First-principles data

ZnSiO3 (Pnma), (001)-oriented surface, film thickness 9.6 Å | HISS | electron affinity: 3.03 eV
La2Pd3ZnGe4 (P-4m2), neutral Zn interstitial, 30-atom cell | optB88-vdW | density of states within about 0.4 eV of the Fermi level: 0.384 states/eV per atom
δ-Cr, substitutional lutetium impurity (14-fold site), Lu doping level: 6.25% | r2SCAN-L | density of states within about 0.4 eV of the Fermi level: 0.954 states/eV per atom
ScZr9In2 (P4/mmm), tin replacing indium, sublattice concentration 1/4 | r2SCAN | density of states within about 0.4 eV of the Fermi level: 1.076 states/eV per atom
tetragonal Heusler MnRh2Sb, (100)-oriented surface, film thickness 8.2 Å | r2SCAN | work function: 4.43 eV
Pb5S2SeTe2 (C2/m), (010)-oriented surface, film thickness 8.7 Å | PET-OMAD-S (machine-learned potential) | surface energy: 0.31 J/m²
HfZr3W4Ag4 (I4mm) | r2SCAN | density: 12.33 g/cm³ | mean distance to the nearest neighbour: 2.824 Å | lattice constant a: 4.674 Å | lattice constant c: 19.96 Å | mean distance from Hf to its 14 nearest neighbours: 3.066 Å | mean distance from Zr to its 14 nearest neighbours: 3.075 Å
SnSbTe3 (P-1), neutral tellurium-on-tin antisite, 30-site supercell | r2SCAN+rVV10 | density of states within about 0.4 eV of the Fermi level: 0.362 states/eV per atom
Zr3Ta5C8 (Cm), neutral Ta vacancy (site 2 of 5), 48-atom cell | PBEsol | density of states within about 0.4 eV of the Fermi level: 0.260 states/eV per atom
MgLaNiAl (Cmc21), (110)-oriented surface, film thickness 7.9 Å | r2SCAN | mean distance to the nearest neighbour: 2.526 Å | distance between the film's outermost nuclei: 6.993 Å | shortest distance between two atoms: 2.427 Å
Pt2SSe2Te (Pm) | BEEF-vdW | density of states within about 0.4 eV of the Fermi level: 0.269 states/eV per atom
BaCaCdAs2 (Cmc21), potassium replacing barium, sublattice concentration 1/6 | r2SCAN | substitution energy: 2.08 eV
ordered Mg0.4Cd0.6Te (Imm2) | TM | calculated smallest direct gap: 1.553 eV [observed: Mg0.4Cd0.6Te (alloy, F-43m): band gap 2.35 eV (film, 5 K)]
Ti3Ni3GeSi2 (P-62m), (10-10) surface, 5.3 Å film | HSEsol | calculated band gap: 0.00 eV
Mg4Zn3 (P63/m) | MACE-MPA-0 (machine-learned potential) | bulk modulus: 42 GPa
Pt3Ni2Al (Cmmm) | r2SCAN (remark: doubtful; without LO-TO splitting) | top optical phonon: 333 cm⁻¹